Computed values

GW (G₀W₀@LDA) run on trigonal Pb₂MgS₂Se (P3̄m1), (0001)-plane biaxial strain: +2% finished: computed bandgap energy = 1.15 eV
PBE0 run on AlCl3 (C2/m), -1% uniaxial strain along [010] finished: computed bandgap energy = 7.33 eV
DFT (PBE) run on orthorhombic Nb₃HfO₈ (C222), keeping the Nb₃TiO₈ lattice finished: computed bandgap energy = 0.00 eV
AM05 run on tetragonal CuGaBTe₄ (I4̄), -1% axial strain in the [001] direction finished: computed bandgap energy = 0.00 eV
hybrid DFT (HSE06) run on In3AlP2Sb2 (R3m) finished: computed bandgap energy = 0.00 eV
DFT (PBE) run on rhombohedral nickel monoxide (R3̄m), +3% biaxial strain in (0001), no Poisson relaxation (remark: doubtful) finished: computed bandgap energy = 0.77 eV; vs expt.: unstrained NiO (R-3m): band gap 4.0 eV (powder, O K-edge x-ray emission and absorption)
r2SCAN+SOC run on rhombohedral copper(I) gallium oxide (R3̄m), keeping the CuInO₂ lattice finished: computed bandgap energy = 0.24 eV; vs expt.: unstrained CuGaO2 (phase not stated): optical gap 3.6 eV (direct absorption edge, at F and L points)
HSE06@PBE run on monoclinic Sn₂Ge₃SiN₈ (Cm), (001)-plane biaxial strain: +1.5% finished: computed bandgap energy = 2.16 eV
hybrid DFT (HSE06) run on PbBF4I (F-43m) finished: computed bandgap energy = 3.42 eV
vdW-DF-cx run on monoclinic Mg₃CdZn₂S₆ (Pm) finished: computed bandgap energy = 2.22 eV
DFT (PBE) run on tetragonal CdSnSe₂ (P4̄m2) finished: computed bandgap energy = 0.30 eV
mBJ run on InCu2GaO4 (P-3m1) finished: computed bandgap energy = 0.83 eV
GFN1-xTB (tight binding) run on SiGe (Cm), -3% biaxial strain in the (010) plane finished: computed bandgap energy = 0.00 eV; vs expt.: Si0.5Ge0.5 (alloy, amorphous): optical gap 1.45 eV (film, hydrogenated a-Si,Ge:H, about 50 at.% Ge, glow discharge, Tauc plot)
HSE06@PBE run on cadmium diiodide, 2D sheet finished: computed bandgap energy = 3.36 eV
hybrid DFT (HSE06) run on Ca2RuH6 (Fm-3m) finished: computed bandgap energy = 3.97 eV
PBE0 run on BaZrGe2O7 (Imma) finished: computed bandgap energy = 4.73 eV
DFT (r2SCAN) run on hexagonal-diamond Ge (P63/mmc), started as lonsdaleite (remark: doubtful: so small a gap may close between the k-points) finished: computed bandgap energy = 0.06 eV
DFT (r2SCAN) run on rhombohedral ScTlSe₂ (R3̄m) finished: computed bandgap energy = 0.90 eV
GW (G₀W₀@PBE) run on orthorhombic Sc₂AlN₃ (Immm) finished: computed bandgap energy = 1.54 eV
DFT (PBEsol) run on orthorhombic SnSrHfTiO₆ (Pmm2) finished: computed bandgap energy = 1.53 eV
HSE06@PBE run on 14H-carborundum, (101̄0)-plane biaxial strain: +3% finished: computed bandgap energy = 2.34 eV; vs expt.: unstrained SiC (4H, P63mc): band gap 3.26 eV (below 5 K)
DFT (PBEsol) run on trigonal MgZn₂O₃ (P3m1), at 8 GPa finished: computed bandgap energy = 1.28 eV; vs expt.: MgZn2O3 (alloy, P63mc): band gap 3.99 eV (film, optical transmission)
DFT (PBE) run on monoclinic Fe₄CoNi (Pm), strained +6.75% in shear between [100] and [010] finished: computed bandgap energy = 0.00 eV
SCAN run on L21 Ni₂CuSn finished: computed bandgap energy = 0.00 eV
PBEsol+U run on orthorhombic Pb₂FeNbO₆ (Pmm2), antiferromagnetic order between adjacent (100) planes finished: computed bandgap energy = 1.87 eV; vs expt.: PbFe0.5Nb0.5O3 (perovskite, Cm): band gap 2.55 eV (powder, UV-Vis spectroscopy)
DFT-LDA run on tetragonal Th₂BiN₂ (I4/mmm) finished: computed bandgap energy = 0.00 eV
GW (G₀W₀@PBE) run on CsCl-type rubidium fluoride finished: computed bandgap energy = 9.14 eV; vs expt.: RbF (cubic NaCl, Fm-3m): band gap 10.0 eV
HSE06@PBE run on tetragonal CdZnC₄N₄S₄ (I4̄) finished: computed bandgap energy = 4.78 eV
HSE06@PBE run on orthorhombic In₂ClI (Amm2) finished: computed bandgap energy = 1.49 eV
PBE0 run on hexagonal In₄O₄SeS (P6̄m2), (0001)-plane biaxial strain: -1% finished: computed bandgap energy = 0.63 eV
DFT (r2SCAN) run on trigonal GaIn₃As₂Sb₂ (P3m1) finished: computed bandgap energy = 0.00 eV
DFT-LDA run on tetragonal CaCu₂Ge₂ (I4/mmm), keeping the CeCu₂Ge₂ lattice finished: computed bandgap energy = 0.00 eV